Calculated properties

| compound | space group | theory | result | expt. |
|---|---|---|---|---|
| Tl$_2$BaF$_4$ | I4/mmm, No. 139 | HSE06 | calculated minimum direct band gap 4.69 eV | - |
| rhombohedral BiAlO$_3$ | R3c, No. 161 | HSE06 | calculated minimum direct band gap 4.11 eV | - |
| magnesium metasilicate | C222$_1$, No. 20 | r²SCAN | calculated minimum direct band gap 5.46 eV | MgSiO3 (enstatite, Pbca): band gap = 8.8 eV (300 K, normal-incidence specular reflectance) |
| NaTa(BO$_3$)$_2$ | R$\bar{3}$, No. 148 | HSE06 | calculated minimum direct band gap 6.01 eV | - |
| In2Te3 | Cc | HSE06 | calculated minimum direct band gap 1.31 eV | In2Te3 (F-43m): smallest direct gap = 1.14 eV (298 K) |
| ordered In$_{0.5}$Al$_{0.5}$S | P2$_1$/c, No. 14 | HSE06 | calculated minimum direct band gap 2.08 eV | - |
| NaCuNb2O6 | C2/m | HSE06 | calculated minimum direct band gap 2.96 eV | - |
| Tl$_3$SeBr | Cmcm, No. 63 | HSE06 | calculated minimum direct band gap 0.91 eV | - |
| BiCdO$_2$Br | Amm2, No. 38 | HSE06+D3 | calculated minimum direct band gap 3.47 eV; ρ 7.44 g cm⁻³; formation energy ΔE$_{cp}$ relative to the most competing phases 16 meV/atom | - |
| K$_4$UO$_5$ | P$\bar{1}$, No. 2 | HSE06 | calculated minimum direct band gap 4.08 eV | - |
| AuThN | R-3m | r²SCAN+rVV10 | calculated minimum direct band gap 1.00 eV | - |
| NaReN$_2$ | R3m, No. 160 | r²SCAN | calculated minimum direct band gap 2.24 eV | - |
| Hf$_2$As$_2$S$_7$ | Pm, No. 6 | r²SCAN+rVV10 | calculated minimum direct band gap 0.85 eV | - |
| Rb2In2HfO6 | C2/m | HSE06 | calculated minimum direct band gap 4.29 eV | - |
| Bi4V2O11 | Cm | r²SCAN | calculated minimum direct band gap 2.92 eV | - |
| K2SnTeO6 | R3 | HSE06 | calculated minimum direct band gap 4.51 eV | - |
| TlYO$_2$Br$_2$ | Pmmn, No. 59 | HSE06 | calculated minimum direct band gap 1.90 eV | - |
| CdSnO3 | Pnma | HSE06 | calculated minimum direct band gap 2.57 eV | band gap = 3.0 eV (powder) |
| lithium indium oxide | Pna2$_1$, No. 33 | HSE06 | calculated minimum direct band gap 3.20 eV | - |
| ThNI | P4/nmm | HSE06 | calculated minimum direct band gap 3.76 eV | - |
| NaCl-type calcium selenide | - | HSE06 | calculated minimum direct band gap 4.03 eV; calculated band gap in the presence of spin-orbit coupling 2.85 eV | smallest direct gap = 4.9 eV (NaCl structure, 2 K, at X), band gap = 3.85 eV (NaCl type, single crystal, 2 K, indirect, X conduction band to Gamma valence band) |
| Na$_2$Cd(CO$_3$)$_2$ | R$\bar{3}$, No. 148 | HSE06 | calculated minimum direct band gap 5.79 eV | - |
| vacancy-ordered double perovskite rubidium hexachlorotellurate | - | r²SCAN | calculated minimum direct band gap 3.00 eV | - |
| niobium oxytrifluoride | Imm2, No. 44 | HSE06+D3 | calculated minimum direct band gap 5.86 eV; ρ 4.16 g cm⁻³; formation energy ΔE$_{cp}$ relative to the most competing phases 70 meV/atom | - |
| Li$_2$MgS$_2$ | P$\bar{3}$m1, No. 164 | HSE06 | calculated minimum direct band gap 4.92 eV | - |
| cubic perovskite RbPaO$_3$ | - | HSE06 | calculated minimum direct band gap 5.26 eV | - |
| potassium nitrite | P2$_1$/c, No. 14 | HSE06 | calculated minimum direct band gap 4.56 eV | - |
| Zn$_4$SiTe$_6$ | P$\bar{4}$2$_1$m, No. 113 | HSE06 | calculated minimum direct band gap 1.98 eV | - |
| potassium trichlorostannate | Pnma, No. 62 | HSE06 | calculated minimum direct band gap 4.11 eV | - |
| Be2AsI | I-42d | HSE06+D3 | calculated minimum direct band gap 2.40 eV; ρ 4.64 g cm⁻³ | - |
| Ca$_3$In$_2$O$_6$ | C2/m, No. 12 | r²SCAN | calculated minimum direct band gap 3.42 eV | - |
| Cs$_2$HgF$_4$ | I4/mmm, No. 139 | HSE06 | calculated minimum direct band gap 5.19 eV | - |